DFT results

With PBEsol, with the gap widened to HSE06's, we obtain for 4H-carborundum an ε$_{∞}$ (scissor-corrected to the HSE06 gap) of 6.4 and a static dielectric constant with the band gap corrected to the HSE06 value of 9.8.

With DFT (r2SCAN), we obtain for Mg$_{2}$NaS$_{4}$Y (P$\bar{3}$m1, No. 164) a formation energy per atom of -1.87 eV per atom.

Calculations on AlCaMg$_{4}$Pd (Cmcm, No. 63) with DFT (r2SCAN) yield a net magnetization of 0.00 μB per atom.

Calculations on MnS$_{2}$Zn (P$\bar{4}$m2, No. 115) (temperature: 300) with Boltzmann equation in r²SCAN yield a mean relative phonon linewidth at 300 K (BTE, r2SCAN) of 1.88 % and a proportion of κ$_{L}$ due to wave-like phonon tunnelling at 300 K (Boltzmann equation, r2SCAN) of 0.88 %.

With r²SCAN+rVV10, we obtain for Ag$_{2}$BeGeTe$_{4}$ (I$\bar{4}$, No. 82) (temperature: 300) a κ$_{L}$ along c at 300 K (r2SCAN-BTE) of 1.39 W m⁻¹ K⁻¹.

With HSE06 with independent particles, at long wavelengths, we obtain for tellurium(IV) oxide (TeO$_{2}$) (Fdd2, No. 43) (wavelength: 193) a static refractive index (HSE06, independent-particle approximation) of 1.99 and a static-limit birefringence Δn(0) at the HSE06 independent-particle level of 0.294. Measurements on TeO2 (phase not stated) find a refractive index of 2.26 (single crystal, at 630 nm, anomalous Bragg diffraction geometry). Measurements on TeO2 (tellurite, Pbca) find a size of the birefringence of 0.35 (single crystal, at 671 nm).

With r²SCANh, we obtain for TiTaO3N (P21) a theoretical minimum direct energy gap of 3.48 eV, a theoretical band gap in the presence of spin-orbit coupling of 3.35 eV, a crystal density of 7.93 g/cm3 and a signed distance to the hull of all other phases (positive above) of 54 meV atom⁻¹.

With DFT (r2SCAN), we obtain for a (011) slab of CdSe$_{2}$ (Pbca, No. 61) a surface energy σ of 0.32 J/m^2.

Calculations on silicon monophosphide (SiP) (P$\bar{6}$2c, No. 190) with r²SCAN+rVV10 yield a theoretical minimum direct energy gap of 1.03 eV. Experimentally, SiP (Cmc21) has a band gap of 1.71 eV.

Calculations on AlBBe (F$\bar{4}$3m, No. 216) with hybrid DFT (HSE06) yield a smallest vertical energy difference, up to 5 eV, between the electron band and the next band near the conduction band edge in HSE06 of 1.19 eV.

Calculations on C$_{4}$Hf$_{8}$PbTl$_{3}$ (Pmm2, No. 25) with DFT (r2SCAN) yield a ρ(300 K) for 8 nm × 8 nm wire from r2SCAN of 24.3 uOhm cm.

Calculations on Ruddlesden-Popper Ca$_{4}$O$_{10}$Ti$_{3}$ with DD-r²SCANH yield an offset of the lowest direct gap above the band gap computed with DD-r²SCANH of 0.02 eV.

Calculations on Ga$_{4}$HfSiTaZn (Pmm2, No. 25) with DFT (r2SCAN) yield a net magnetization of 0.00 μB per atom.

Calculations on As$_{2}$In$_{2}$K (R$\bar{3}$m, No. 166) with r²SCAN, from the Fermi surface yield a r2SCAN mean plasma frequency ω$_{p}$ of 2.06 eV.

Calculations on tetrabromogermane (GeBr$_{4}$) (P$\bar{4}$3m, No. 215) with r²SCAN+rVV10 yield a modulus of rigidity (G) of 4 GPa and an E of 9 GPa.

Calculations on a (201) slab of Er$_{3}$Li$_{8}$Na$_{3}$O$_{10}$ (C2/c, No. 15) with DFT (r2SCAN) yield a surface energy σ of 0.80 J/m^2.

Calculations on Tl2BaSnTe4 (P-421c) (temperature: 300) with Boltzmann equation in r²SCAN+rVV10 yield a direction-averaged lattice thermal conductivity κ$_{L}$ at 300 K from dispersion-corrected r2SCAN of 0.27 W m⁻¹ K⁻¹, a lowest principal lattice thermal conductivity at 300 K from the phonon Boltzmann equation with r2SCAN force constants of 0.24 W m⁻¹ K⁻¹, a ratio of κ$_{L}$ in the most conductive direction to that in the least conductive at 300 K (Boltzmann transport, r²SCAN) of 1.23, a mean relative phonon linewidth at 300 K (BTE, r2SCAN) of 4.92 % and a proportion of κ$_{L}$ due to wave-like phonon tunnelling at 300 K (Boltzmann equation, r2SCAN) of 34.44 %.

With DFT (r2SCAN), we obtain for Mg$_{2}$N$_{3}$Ta (Cmc2$_{1}$, No. 36) a bulk modulus of 130 GPa.

Calculations on a (11$\bar{2}$0) slab of AsB$_{8}$P (R3m, No. 160) with r²SCAN+rVV10 yield an IP of 5.40 eV.

Calculations on B$_{2}$BeO$_{4}$ (R$\bar{3}$, No. 148) with DFT (r2SCAN) yield a volume per atom of 7.1 Å³/atom.

With DFT (r2SCAN), we obtain for LuNi2O4 (Fd-3m) a spectral width of the transparent region above the lowest plasmon frequency of 0.33 eV, an energy width of the hyperbolic regime of 0.00 eV, a CIELAB chroma C*$_{ab}$ of 5, a L* value of 46, a CIE a* of -3 and a yellowness (b*) of -4.

Calculations on MgCu2Ge (P63/mmc) with DFT (r2SCAN) yield a volume per atom of 14.7 Å³/atom.

Calculations on a (103) slab of Au$_{2}$CaGa$_{8}$ (I4/mmm, No. 139) with DFT-PBEsol yield a WF of 3.99 eV.

Calculations on yttrium oxide iodide (YOI) (Imm2, No. 44) with r²SCAN+rVV10 yield a theoretical band gap of 3.82 eV.

With DFT (r2SCAN), we obtain for As$_{3}$B$_{3}$SeZn (R3m, No. 160) a formation energy per atom of 0.06 eV per atom.

Calculations on Ba$_{3}$MnO$_{8}$P (R3m, No. 160) with hybrid DFT (HSE06) yield a theoretical band gap of 3.78 eV.

With DFT (r2SCAN), we obtain for a (0001) slab of BiGaO$_{5}$Y$_{2}$ (P$\bar{6}$m2, No. 187) a surface energy σ of 0.90 J/m^2.

With DFT (r2SCAN), we obtain for the (105) surface of SrCu2Ga8 (I4/mmm) a surface energy σ of 0.87 J/m^2.

Calculations on VSbO3 (Pnma) with r²SCAN+U, with HSE06's ε∞ yield a static dielectric constant κ of 32.0.

Calculations on Ba3Fe3TaSi2O14 (P321) with r²SCAN+U yield a crystal density of 5.16 g/cm3 and a signed distance to the hull of all other phases (positive above) of -1 meV atom⁻¹.

Calculations on TlCuS (P4/nmm) (temperature: 900, bands: hse06, carriers: electrons, doping: 19) with strained cells' levels (r²SCAN, without spin-orbit coupling) yield an electron deformation potential of 1.6 eV.

With r²SCAN+rVV10, we obtain for Bi$_{4}$Na$_{12}$O$_{11}$ (Cm, No. 8) a bulk modulus of 43 GPa.